{"formula": "Au₃K₂Cs", "sg": "P4/mmm", "xc": "r²SCAN", "remark": "doubtful: the gap is so narrow that the bands may be inverted", "electron effective mass [m0]": 0.26}
{"formula": "AgZn2Al", "sg": "Pmmn", "case": "on the lattice of CuZn2Al", "xc": "r²SCAN", "DOS near EF (about ±0.2 eV) [states/eV per atom]": 0.179}
{"formula": "Pb4CdTe5", "sg": "R-3m", "xc": "GFN1-xTB (tight binding)", "atomic volume [Å^3/atom]": 29.9}
{"formula": "Ag₄LaCa", "sg": "Imm2", "xc": "HISS", "atomic volume [Å^3/atom]": 24.7}
{"formula": "Au₃Cr", "sg": "Pm3̄m", "xc": "AM05", "remark": "without LO-TO splitting", "maximum zone-center phonon frequency (no LO-TO splitting) [cm-1]": 186}
{"formula": "CsClF₆", "sg": "R3̄", "xc": "GGA-PBEsol", "remark": "without LO-TO splitting", "maximum zone-center phonon frequency (no LO-TO splitting) [cm-1]": 589}
{"formula": "ordered GaP₀.₂₅As₀.₅Sb₀.₂₅", "sg": "Pmm2", "xc": "PET-MAD-S 1.6 (machine-learned potential)", "remark": "without LO-TO splitting", "maximum zone-center phonon frequency (no LO-TO splitting) [cm-1]": 343}
{"formula": "ordered In₁.₅Ga₀.₅O₃", "sg": "R3", "xc": "r²SCAN+D3(BJ)-ATM", "atomic volume [Å^3/atom]": 11.8}
{"formula": "Li3BiTe4", "sg": "Cmmm", "xc": "r²SCAN", "lowest zone-center optical phonon frequency (negative if imaginary) [cm-1]": 42.55}
{"formula": "NiIrW₂", "sg": "Pmm2", "case": "uniaxial strain ∥ [100]: -1.5%", "xc": "r²SCAN", "remark": "without LO-TO splitting", "maximum zone-center phonon frequency (no LO-TO splitting) [cm-1]": 229}
{"formula": "Al₂CuPt", "sg": "I4̄m2", "xc": "SevenNet-l3i5 (machine-learned potential)", "bulk modulus [GPa]": 153}
{"formula": "ordered Mg₀.₅Hg₀.₅O", "sg": "R3̄m", "xc": "GGA-PBEsol", "atomic volume [Å^3/atom]": 13.3}
{"formula": "GaCoFe₂", "sg": "F4̄3m", "xc": "AM05", "calculated electronic band gap [eV]": 0.00}
{"formula": "AgLi₂NaI₄", "sg": "I4̄2m", "xc": "r²SCAN", "ε(0)": 5.0}
{"formula": "PbTl₂ICl₃", "sg": "Cm", "xc": "AM05", "electron effective mass [m0]": 0.70}
{"formula": "ordered Mg₀.₂₅Zn₁.₇₅Ge", "sg": "P4̄3m", "xc": "GGA-PBEsol", "polycrystalline shear wave velocity [km s⁻¹]": 1.958, "Debye temperature from elastic constants [K]": 250.6}
{"formula": "SnCuLa₃Se₇", "sg": "P6₃", "xc": "HSE", "calculated lowest direct band-gap energy E_dir [eV]": 2.279}
{"formula": "Li2H6SO3", "sg": "Amm2", "xc": "SevenNet-0+D3(BJ) (machine-learned potential)", "atomic volume [Å^3/atom]": 9.0}
{"formula": "BiFeLa₃", "sg": "R3m", "xc": "r²SCAN", "calculated electronic band gap [eV]": 0.00}
{"formula": "BaSr2GaO", "sg": "P4/mmm", "xc": "r²SCAN", "E_f [eV/atom]": -1.33}
{"formula": "Ge7Si3", "sg": "R3m", "xc": "GGA-PBEsol", "bulk modulus [GPa]": 76}
{"formula": "ZrBi₂CaO₆", "sg": "R3", "case": "under 4.5 GPa pressure", "xc": "GGA-PBEsol", "remark": "without LO-TO splitting", "maximum zone-center phonon frequency (no LO-TO splitting) [cm-1]": 653}
{"formula": "ordered PdTe₀.₇₅Se₁.₂₅", "sg": "P3m1", "xc": "r²SCAN", "density ρ [g cm⁻³]": 7.590, "mean nearest-neighbour (NN) spacing [Å]": 2.578, "length of lattice vector a [Å]": 7.771, "cell length c [Å]": 5.034, "mean Te–neighbor distance (3 nearest neighbors) [Å]": 2.668, "mean Se–neighbor distance (3 nearest neighbors) [Å]": 2.569}
{"formula": "HgZn4S5", "sg": "I-4m2", "xc": "GGA-PBEsol", "lowest zone-center optical phonon frequency (negative if imaginary) [cm-1]": 30.31}
{"formula": "YScInN3", "sg": "P2/m", "xc": "MACE-MPA-0 (machine-learned potential)", "E_f [eV/atom]": -1.09}
{"formula": "rutile GeO₂", "sg": "P4₂/mnm", "case": "+5.4% [001]/[100] shear strain", "xc": "r²SCAN", "lowest zone-center optical phonon frequency (negative if imaginary) [cm-1]": 164.3, "orientationally averaged electronic relative permittivity εr,∞": 4.019, "n_avg (long-wavelength limit, mean over directions)": 2.005, "experiment": "unstrained GeO2 (P42/mnm): electronic permittivity 4.4 (along c); unstrained GeO2 (tetragonal, rutile, P42/mnm): refractive index 2.05"}
{"formula": "D022 Ni₃Ta", "case": "(100) plane strained biaxially by +1.2%", "xc": "r²SCAN", "cell length c [Å]": 7.503, "density ρ [g cm⁻³]": 12.23, "mean nearest-neighbour (NN) spacing [Å]": 2.542, "shortest center-to-vertex distance in the Ni coordination polyhedron [Å]": 2.542, "maximum distance from Ni to its first-shell neighbors [Å]": 2.615, "out-of-plane strain normal to (100) [%]": -1.442, "experiment": "unstrained Ni3Ta (D022, I4/mmm): a = 3.627, c = 7.455 Å"}
{"formula": "Ti₅Ta₂", "sg": "I4/mmm", "xc": "PET-OMAD-S (machine-learned potential)", "G_VRH [GPa]": 11.39, "E_VRH [GPa]": 33.06, "elastic stiffness constant C11 [GPa]": 115.3, "elastic stiffness constant C12 [GPa]": 113.1, "elastic stiffness constant C13 [GPa]": 102.7, "elastic stiffness constant C33 [GPa]": 143.9}
{"formula": "La₂CN₂O₂", "sg": "P3̄m1", "xc": "DFT-LDA", "E_f [eV/atom]": -2.35}
{"formula": "Ti2Mo", "sg": "I4/mmm", "xc": "r²SCAN+rVV10", "E_f [eV/atom]": -0.04}
{"formula": "CaRb₂Cl₂I₂", "sg": "I4/mmm", "case": "under 1.5 GPa pressure", "xc": "GGA-PBEsol", "atomic volume [Å^3/atom]": 34.4}
{"formula": "Mn₂SrSb₂", "sg": "P3̄m1", "case": "(0001) in-plane biaxial strain of +2%, no out-of-plane cell relaxation", "xc": "r²SCAN", "remark": "not the ground state; doubtful: it relaxed to a cell whose proportions differ from the given one's by over 8%", "net magnetization [Bohr magnetons per atom]": 1.99}